DFT results

Ta4CuNi2 (Cmmm) by PBEsol => lowest optical phonon at the zone centre (negative if imaginary) 89.60 cm⁻¹
rhombohedral Al5P2AsSb2 (R3m), (0001) biaxial strain, ε∥ = -3%, ε⊥ = 0 by r2SCAN => calculated smallest direct gap 1.071 eV
AsSeCl (P3m1), +3% biaxial strain in the (0001) plane, other dimensions held by rVV10 => lowest optical phonon at the zone centre (negative if imaginary) 79.34 cm⁻¹
cubic KNaBaSn (F-43m) by AM05 => mean electron effective mass 0.11 m_e
hexagonal RbZnAs (P63/mmc), in the KZnAs lattice by r²SCANh => calculated band gap 1.5 eV
NaCl-type tin telluride by SG4 => volume 30 Å³/atom; vs measured: volume = 31.45 Å³/atom (diffraction)
monoclinic AgSb3S6 (C2/m) by LDA => shear modulus (Hill average) 18.69 GPa, Young's modulus (Hill average) 50.32 GPa, Poisson's ratio (Hill average) 0.346, longitudinal speed of sound in a polycrystal 3.920 km/s, transverse speed of sound in a polycrystal 1.902 km/s, elastic Debye temperature 229.3 K
orthorhombic B2NP (Pmn21) by HSEsol => volume 8 Å³/atom
orthorhombic Rh3PtAl4 (Pmmm), at 1.5 GPa by r2SCAN => lowest optical phonon at the zone centre (negative if imaginary) 98.10 cm⁻¹
monoclinic indium monotelluride (C2/m) by DD-r²SCANH => calculated band gap 1.2 eV; vs measured: InTe (tetragonal TlSe-type, I4/mcm): band gap = 0.4 eV (77 K, scanning tunnelling spectroscopy)
defect chalcopyrite CdIn2Te4 (I-4), at 4 GPa by r2SCAN => volume 32 Å³/atom; vs measured: CdIn2Te4 (I-4) at ambient pressure: volume = 34.10 Å³/atom (diffraction)
monoclinic BiPTe (C2/m), at 1 GPa by HSE06+D3(BJ) (remark: doubtful) => calculated band gap 0.0 eV
tetragonal La2PdZnAs2O2 (P-4m2) by HSE06 => volume 19 Å³/atom
zinc-blende AlAs (F-43m) by MACE-MPA-0+D3(BJ) (machine-learned potential) => volume 23 Å³/atom; vs measured: volume = 22.67 Å³/atom (diffraction)
orthorhombic tin monosulfide (Pnma) by HSE06 (remark: doubtful: the result may owe much to the strain of another method's geometry) => calculated smallest direct gap 1.678 eV; vs measured: smallest direct gap = 1.28 eV (orthorhombic puckered-layer (Pmcn), 300 K, polarized reflection/transmission)
trigonal Mg2HgZnS4 (P3m1), at 1 GPa by OFR2 => volume 22 Å³/atom
orthorhombic bromosilane (Cmc21), at 3 GPa by evGW@r²SCAN => calculated smallest direct gap 7.946 eV
tetragonal ordered Sn0.5Ge0.25Si0.25 (P-4m2), at 8 GPa by r2SCAN => volume 25 Å³/atom
tetragonal CuAlSiSe4 (I-4) by AM05 => volume 22 Å³/atom
monoclinic CsK2RbAu2P2 (Pm) by HSE06 => shortest distance from Rb to its first shell of neighbours 3.458 Å, longest distance from Rb to its first shell of neighbours 4.140 Å
RaIn2Br6 (R3) by HSE06+D3(BJ) => calculated band gap 3.5 eV
Li4BaSb2 (R-3m) by MVS => mean electron effective mass 0.43 m_e
cubic Ca6InGaO2 (Fm-3m), at 1 GPa by r2SCAN => volume 22 Å³/atom
Li2TlBiO4 (I-42m) by PBEsol => hole mass (harmonic mean over directions) 0.801 m_e, elastic constant C11 178.2 GPa, elastic constant C12 61.62 GPa, elastic constant C13 54.24 GPa, elastic constant C33 49.67 GPa